According to DFT-r2SCAN, the (111) face of pyrite-type PtSb2 (d_slab = 11.2 Å) (remark: doubtful: the cells may differ in a second way, such as a distortion that only some of them made, so their differences needn't come from the stated change) has a density of states within about 0.4 eV of the Fermi level of 0.371 states/eV per atom.

According to DFT-PBEsol, a neutral Mg vacancy in MgLa6Al (space group P4/mmm) (32-atom cell) has a density of states within about 0.4 eV of the Fermi level of 1.340 states/eV per atom.

According to DFT-PBE, rhombohedral AsGa2N (space group R3m, no. 160) has a density of states within about 0.4 eV of the Fermi level of 0.193 states/eV per atom.

According to DFT (LDA), the V_{Li}^0 defect in cubic CaLi2 (space group Fd-3m, no. 227) (calculated in a cell of 24 atoms) has a density of states within about 0.4 eV of the Fermi level of 0.784 states/eV per atom.

According to DFT-PBEsol, the Si_{Ge} defect (site 1 of 3) in hexagonal Fe6Ge6Ti (space group P6/mmm, no. 191) (5.56% Si doping) has a density of states within about 0.4 eV of the Fermi level of 0.967 states/eV per atom, a spin polarisation near the Fermi level of -25.80 %, a net spin moment of the cell of 28.46 μB and a largest spin moment on one atom of 1.610 μB.

At the DFT-PBEsol level, orthorhombic Hf2N4TiV (space group Cmmm, no. 65) shows a density of states within about 0.4 eV of the Fermi level of 0.448 states/eV per atom, a spin polarisation near the Fermi level of 1.90 % and a largest spin moment on one atom of 1.086 μB.

At the DFT-PBE level, rhombohedral InTl (space group R-3m, no. 166) shows a density of states within about 0.4 eV of the Fermi level of 0.529 states/eV per atom.

At the WC level, fluorite-type LuH2 (space group Fm-3m) shows a density of states within about 0.4 eV of the Fermi level of 0.196 states/eV per atom.

According to DFT-PBEsol, rhombohedral Ge3Si5Sn2 (space group R3m, no. 160) has a density of states within about 0.4 eV of the Fermi level of 0.076 states/eV per atom.

At the vdW-DF level, cubic Cr2FeS4 (space group Fd-3m, no. 227) shows a density of states within about 0.4 eV of the Fermi level of 0.442 states/eV per atom, a spin polarisation near the Fermi level of 81.13 % and a largest spin moment on one atom of 2.899 μB. Experiment gives Cr2FeS4 (Fd-3m) an ordered moment of 4.2 μB (powder, for Fe, neutron diffraction).

According to DFT-PBE, the Ta_{Ti} defect in FeB-type SiTi (space group Pnma, no. 62) (12.5% Ta doping) has a density of states within about 0.4 eV of the Fermi level of 0.422 states/eV per atom.

According to r²SCAN+rVV10, monoclinic HfSb4SrZn4 (space group P2/m, no. 10) has a density of states within about 0.4 eV of the Fermi level of 0.325 states/eV per atom.